First-principles data

According to HSE06+D3, cubic europium (Eu) (No. 229) has a spin moment of Eu of 7.26 μB. Measurements on Eu (phase not stated) find an ordered moment of 5.9 μB (for Eu, 4.2 K, neutron diffraction). According to B3LYP, marcasite iron ditelluride has a formation energy of 0.04 eV per atom. As measured, it has a formation enthalpy of -17.2 kcal/mol, or -0.249 eV/atom (298 K). According to BEEF-vdW, smithsonite (zinc(II) carbonate) (No. 167) has a bulk modulus of 105 GPa. In the lab, it shows a bulk modulus of 124 GPa (compression equation of state). At the SCAN level, monoclinic diphosphorus pentaselenide (P₂Se₅) (No. 14) shows a volume of 28.4 Å³ per atom. Experimentally, it has a volume of 26.97 Å³/atom (295 K, diffraction).